compound; symmetry; case; functional; result; lab value
orthorhombic MgCuAl; Imma; under 20 GPa pressure; EAM (force field); minimum optical phonon frequency ω_min at the Γ point (imaginary modes negative) 91.49 cm⁻¹; -
Hf3NbC2N2; P4/mmm; -; r2SCAN+SOC; volume per atom 12 Å³/atom; -
Pt3Se4Te2; P3m1; +1.6% uniaxial strain along [11-20]; r2SCAN+D3(BJ); volume per atom 22 Å³/atom; -
C15 TiCo₂; Fd-3m; +5.4% shear, axes [001] and [110]; PET-MAD-S 1.6 (machine-learned potential); "E(ε) − E(0) 12.14 meV per atom; shear stress component 5.976 GPa"; -
W; Pm-3n; +0.5% uniaxial strain along [110]; r2SCAN+SOC; volume per atom 16 Å³/atom; unstrained W (Pm-3n): volume = 16.42 Å³/atom (diffraction)
hexagonal MgZnSi; P-62m; -; DFT (LDA); ΔEf 0.0 eV/atom; -
cubic double perovskite strontium aluminum tantalate; -; (110)-plane biaxial strain: +3%; DFT (r2SCAN); εs 33; unstrained Sr2AlTaO6 (Fm-3m): static permittivity = 12
triclinic YLuB₂; P-1; -; PET-OMAD-S (machine-learned potential); volume per atom 17 Å³/atom; -